crystal  symmetry  case  lab value  functional  result
gold carbide Au₄C₃  R3̄m, No. 166  at 2.5 GPa  -  GGA-PBEsol  DOS near E_F (about ±0.2 eV) 0.421 states/eV per atom
Ca₃GeS  Imma, No. 74  -1.5% uniaxial strain along [010]  -  DFT-LDA  average volume per atom 26.9 Å3/atom
Hf₄CN₃  Cmmm, No. 65  -1.5% uniaxial strain along [010]  -  GGA-PBEsol  computed band gap 0.00 eV
α-quartz SiO2  P3221  +2% uniaxial strain along [1-100]  unstrained SiO2 (P3221): volume 12.55 Å³/atom (diffraction)  GGA-PBE  average volume per atom 13.6 Å3/atom
lead tin oxide PbSnO₂  P4mm, No. 99  +1.5% uniaxial strain along [110]  -  DFT-LDA  electron band mass 0.24 m_0
LiSbOS  R3m, No. 160  -  -  GGA-PBEsol  lattice parameter a 3.585 Å; c-axis lattice parameter 17.03 Å; theoretical density 4.647 g/cm³; average nearest-neighbor distance ⟨d_NN⟩ 2.421 Å
manganite (HMnO₂)  -  -  -  r²SCAN  magnetic moment 0.00 μB/atom
Sn2NbTiO6  I4mm  +3% biaxial strain in the (001) plane  -  GGA-PBEsol  DOS near E_F (about ±0.2 eV) 0.326 states/eV per atom; ⟨σ_∥⟩ (tension positive) 5.274 GPa
ordered In₀.₈₇₅Ga₀.₁₂₅P₀.₅As₀.₅  Pmm2, No. 25  +1.6% biaxial strain in the (001) plane, other dimensions held  -  GGA-PBE  average nearest-neighbor distance ⟨d_NN⟩ 2.587 Å; shortest bond length from As to its first coordination sphere 2.539 Å; distance from arsenic to the furthest atom in its first coordination sphere 2.697 Å
NbMo₂CN₂  P3m1, No. 156  +4.5% shear strain between [0001] and [11-20]  -  GGA-PBE  DOS near E_F (about ±0.2 eV) 0.322 states/eV per atom; strain energy per atom 11.54 meV per atom; shearing stress (τ) 7.848 GPa
LiAsSe₂  C2/m, No. 12  started as P-1  -  PET-MAD-S 1.6 (machine-learned potential)  bulk elastic modulus 22 GPa
MgCdSSe  P3m1  -  -  GGA-PBEsol  lattice parameter a 4.173 Å; c-axis lattice parameter 6.737 Å; theoretical density 4.050 g/cm³; average nearest-neighbor distance ⟨d_NN⟩ 2.497 Å; shortest bond length from S to its first coordination sphere 2.446 Å; distance from sulfur to the furthest atom in its first coordination sphere 2.541 Å